First-principles data

[DFT-HSE06] Rb2LiGdBr6 (Fm-3m): theoretical band gap = 5.09 eV
[DFT-r2SCAN] LaNiRhSnAs (P4/nmm): theoretical band gap = 0.00 eV
[DFT-HSE06] Tl3SmAc2Se6 (C2/m) (remark: 4f levels left out): theoretical band gap = 2.15 eV
[DFT-HSE06] FrOH·H2O (Cmc2_1): theoretical band gap = 5.49 eV
[DFT-HSE06] CaIn2Te4 (I422): theoretical band gap = 1.37 eV
[DFT-HSE06] C9H13EuN4O9 (P-1): theoretical band gap = 1.69 eV
[r²SCAN+U] CuPdO3 (P-1): theoretical band gap = 1.08 eV
[DFT-r2SCAN] ScZrCu2 (P4/mmm): theoretical band gap = 0.00 eV
[DFT-HSE06] KSmHP3O10 (P-1) (remark: 4f levels left out): theoretical band gap = 7.43 eV
[DFT-HSE06] LiFeAs (P4/nmm): theoretical band gap = 0.64 eV
[DFT-HSE06] Zr2ON2 (P1): theoretical band gap = 2.75 eV
[DFT-HSE06] Y6Rh2Te3S (C2/m): theoretical band gap = 0.00 eV
[DFT-HSE06] NaTl2NpBr8 (P2/m): theoretical band gap = 0.16 eV
[DFT-HSE06] RbKV2Br8 (R-3): theoretical band gap = 3.22 eV
[DFT-HSE06] MgCoSi2O6 (C2/c): theoretical band gap = 4.53 eV
[DFT-HSE06] pyrite-type CoTe2: theoretical band gap = 0.00 eV [experiment: CoTe2 (Pnnm): band gap 0 eV (a metal, no gap)]